Computed values

Ba3Ru2As2F4 in I4/mmm, No. 139 by r2SCAN → volume per atom 20.3 Å³/atom
Rb2FeCrBr6 in Cc, No. 9 by r2SCAN+U+rVV10 → enthalpy of formation -1.35 eV/atom
YMg3 in R-3m by PBE → volume per atom 25.4 Å³/atom
double perovskite Ca2MgTeO6 by r2SCAN → volume per atom 11.7 Å³/atom
K2SrMgSb2 in Pmc21, No. 26 by HSEsol → net magnetic moment μ 0.00 μB per atom
ZrNi9Si4 in I4/mcm, No. 140 by r2SCAN → volume per atom 11.7 Å³/atom
LiCaP in P4/nmm, No. 129 by LAK → net magnetic moment μ 0.00 μB per atom
TbS2 in P4/nmm by r2SCAN+rVV10 → volume per atom 19.7 Å³/atom
UAsTe in I4/mmm, No. 139 by r2SCAN (remark: the magnetic order is undecided) → net magnetic moment μ 0.80 μB per atom; vs expt.: saturation moment per atom 0.43 μB (magnetization)
chalcopyrite MgSnP2 by r2SCANh → calculated minimum direct energy gap 2.29 eV, ρ_calc 3.42 g/cm³, energy above the convex hull of competing phases -10 meV/atom
MgBeSiC2 in P2/m, No. 10 by HSEsol → enthalpy of formation -0.15 eV/atom
LiAc2TaO6 in P21/c, No. 14 by HSE06 → enthalpy of formation -3.21 eV/atom
Co(OH)2 in Fdd2, No. 43 by r2SCAN → ρ_calc 3.27 g/cm³, energy above the convex hull of competing phases 68 meV/atom, E_coh 4.05 eV/atom; vs expt.: Co(OH)2 (β, C6 type, P-3m1): density 3.81 g/cm³
Bi2CoMnO6 in R3, No. 146 by r2SCAN → calculated minimum direct energy gap 1.04 eV
MoReB4 in P-6m2, No. 187 by r2SCAN → shear modulus μ 258 GPa, tensile modulus 612 GPa
Rb2LiInF6 in Fm-3m by PBE0 → calculated energy band gap 8.56 eV